Calculated properties

According to PBE, ordered Hf₀.₅Ti₀.₅O₂ (#115) (remark: doubtful: it includes the strain energy of another functional's geometry) has a formation energy of -3.17 eV per atom. Experiment gives HfTiO4 (orthorhombic alpha-PbO2 type, disordered, Pbcn) a formation enthalpy of -2034 kJ/mol, or -3.513 eV/atom (powder, 298 K, oxide-melt solution calorimetry with tabulated oxide enthalpies).
At the SevenNet-l3i5 (machine-learned potential) level, SnGe₄C (#5) (remark: without LO-TO splitting) shows a highest zone-center phonon frequency of 535 cm⁻¹.
At the PBEsol level, ordered In₀.₂Al₀.₈P (#160) (+0.5% axial strain in the [0001] direction) shows a mean transverse strain of -0.111 %.
At the PBEsol level, ordered PdGe₀.₅Si₀.₅ (#26) ((001) in-plane biaxial strain of -3%) shows a longest distance from Si to its first shell of neighbours of 2.883 Å and a strain normal to the (001) plane of 3.861 %.
At the PBE+U level, Hg3FeO3F3 (P1) shows a lattice constant a of 5.767 Å, a lattice constant b of 5.767 Å and a lattice constant c of 6.190 Å.
According to PBE+D3, BaGaGeH (#156) ((11-20) in-plane biaxial strain of +3%) has an energy relative to the unstrained cell of 10.78 meV/atom and a mean in-plane stress, positive in tension of 2.492 GPa.
According to PET-OMat-S (machine-learned potential), a sheet of CdBrI (under an in-plane biaxial strain of +0.8%) has a lowest optical phonon at the zone centre (negative if imaginary) of 55.31 cm⁻¹.
At the PBEsol level, cesium hexafluoroniobate (#148) (remark: without LO-TO splitting) shows a highest zone-center phonon frequency of 656 cm⁻¹.
At the PBE level, HoCoZn2P3 (Amm2) shows a lattice constant a of 18.92 Å, a lattice constant b of 3.911 Å and a lattice constant c of 6.788 Å.
At the r²SCAN level, Lu₃ZrSe₄ (#221) (constrained to the Lu₃ZrS₄ lattice) shows a calculated band gap of 0.00 eV.
According to PBEsol, ordered Ga₀.₅Al₀.₅Bi (#156) (remark: without LO-TO splitting) has a highest zone-center phonon frequency of 283 cm⁻¹.
At the rSCAN level, NiCu₃Al₃ (#8) (remark: doubtful: it includes the strain energy of another functional's geometry) shows a formation energy of -0.31 eV per atom.
According to PBE, FeRhAl₂ (#225) (constrained to the LiRhAl₂ lattice) has a Poisson's ratio (Hill average) of 0.220, a longitudinal speed of sound in a polycrystal of 6.009 km/s, a transverse speed of sound in a polycrystal of 3.599 km/s and an elastic Debye temperature of 493.5 K.
According to PBE+D3(BJ), SnSSe (#44) (constrained to the MoSSe lattice) has a mean distance to the nearest neighbour of 2.481 Å and a mean distance from the Sn site to its 6 nearest neighbours of 2.811 Å.
At the PBE level, Ta₂Nb₂VC₅ (#44) shows a density of 10.07 g/cm³, a mean distance to the nearest neighbour of 2.190 Å, a lattice constant a of 3.132 Å, a lattice constant b of 4.439 Å, a lattice constant c of 15.63 Å and a mean distance from the V site to its 6 nearest neighbours of 2.183 Å.
At the PBEsol level, LuScSi₂O₇ (#5) ((100) in-plane biaxial strain of +1.2%) shows a calculated band gap of 4.65 eV.
According to HSE06@PBE, ordered In₀.₅Ga₀.₅P (#31) has a calculated band gap of 1.84 eV. In the lab, In0.5Ga0.5P (alloy) shows a band gap of 1.99 eV (13 K, direct).
At the LDA (VWN) level, NbWS3Te (P3m1) (on the lattice of NbVS3Te) shows a calculated band gap of 0.00 eV.
According to PBE+D3(BJ), Cd₂Zn₂S₃Se (#156) (+2.4% axial strain in the [1-100] direction) has a volume of 22.9 Å³ per atom.
According to PET-OMat-S (machine-learned potential), RbAuSe (#63) (+2.4% biaxial strain parallel to (100), zero out-of-plane strain) (remark: doubtful: it relaxed to a cell whose proportions differ from the given one's by over 8%) has an energy relative to the unstrained cell of 3.045 meV/atom and a mean in-plane stress, positive in tension of 0.497 GPa.
At the MACE-MPA-0 (machine-learned potential) level, AgNi₂In (#216) shows an elastic constant C11 of 108.6 GPa, an elastic constant C12 of 123.5 GPa and an elastic constant C44 of 46.58 GPa.
At the PET-MAD-S 1.6+D3(BJ) (machine-learned potential) level, ordered In₀.₅Al₀.₅N (#33) shows an energy relative to the Cm structure of -64.66 meV/atom.
At the PET-MAD-S 1.6 (machine-learned potential) level, Zr₃Mo₂N₅ (#166) shows a volume of 11.3 Å³ per atom.
At the rSCAN level, NiAuCo₂In₂ (#156) shows a density of states within about 0.2 eV of the Fermi level of 0.621 states/eV per atom, a spin polarisation near the Fermi level of -36.54 % and a largest spin moment on one atom of 1.355 μB.
According to MACE-MPA-0 (machine-learned potential), MgZnSn₂O₆ (#146) (remark: without LO-TO splitting) has a highest zone-center phonon frequency of 596 cm⁻¹.
At the HSE06@PBE level, W₂MoS₃Se₃ (#8) (+1.5% biaxial strain parallel to (001), zero out-of-plane strain) shows a calculated band gap of 1.29 eV.
According to rev-vdW-DF2, Ge3Bi2Te6 (R3m) (+0.5% biaxial strain in the (0001) plane) has a density of states within about 0.4 eV of the Fermi level of 0.245 states/eV per atom.
According to PBE, rock-salt indium phosphide (#225) has a volume of 21.2 Å³ per atom. Measurements on InP (F-43m) find a volume of 25.41 Å³/atom (diffraction).
According to PBE, Cu₂Co₃ (#164) has a resistivity times mean free path, ρλ (mean over directions) of 9.567 10⁻¹⁶ Ω m², a resistivity times mean free path, ρλ (in the basal plane) of 9.556 10⁻¹⁶ Ω m² and a resistivity times mean free path, ρλ (along c) of 9.590 10⁻¹⁶ Ω m².
According to PBE+D3(BJ), W3MoS8 (Imm2) (+1.5% shear strain between [001] and [010]) has an energy relative to the unstrained cell of 0.265 meV/atom and a shear stress of 0.323 GPa.
At the PBEsol level, MnPtAgPb (#216) shows a density of states within about 0.4 eV of the Fermi level of 0.422 states/eV per atom, a spin polarisation near the Fermi level of -16.87 % and a largest spin moment on one atom of 3.936 μB.
At the GFN1-xTB (tight binding) level, ordered Hf₀.₂₅Ti₀.₇₅O₂ (#10) ((001) in-plane biaxial strain of +1.2%) shows a calculated smallest direct gap of 1.457 eV.